crystal & symmetry & system & theory & result & lab value \\
\hline
beta-CoGa & - & under +6.75% shear between [001] and [110] & r2SCAN & N(E) within ~0.2 eV of E$_{F}$ 0.616 states/eV per atom; mean Fermi speed 2.624 10⁵ m/s; energy difference ΔE with respect to the unstrained lattice 20.45 meV/atom; τ 8.545 GPa & - \\
Mn2 O6 Zr1 & P$\bar{3}$1m & constrained to the TiMn$_{2}$O$_{6}$ lattice & HSE06 & magnetic moment per atom 0.67 μB per atom & - \\
Ge1 In2 Mg1 N4 & I$\bar{4}$2m & constrained to the MgIn$_{2}$SnN$_{4}$ lattice & PBEsol & frequency of the lowest Γ-point optical mode (negative values denote imaginary frequencies) 131.0 cm⁻¹ & - \\
B6P2AsSb3 & P3m1 & - & PET-OMat-S (machine-learned potential) & bulk modulus 118 GPa & - \\
La1 O3 Y1 & P3m1 & 1/1 superlattice & optB88-vdW & calculated energy band gap 4.03 eV & - \\
TiRuSi & P-62m & - & PET-OMat-S (machine-learned potential) & V/N 14.4 Å³ per atom & TiRuSi (Ima2): volume = 14.16 Å³/atom (diffraction) \\
2H-WS2 & P63/mmc & +1% biaxial strain in the (0001) plane & r2SCAN+D3(BJ) & energy difference ΔE with respect to the unstrained lattice 3.345 meV/atom; average in-plane normal stress (+ tensile, − compressive) 3.026 GPa & - \\
Be1 Hg3 S3 Te1 & R3m & - & HSE06 & unit cell dimension a 8.143 Å; cell length c 10.32 Å; ρ$_{calc}$ 7.017 g cm⁻³; avg. NN distance r$_{NN}$ 2.310 Å; min. Hg–1NN distance 2.489 Å; maximum first-shell Hg–neighbour separation r$_{max}$ 2.736 Å & - \\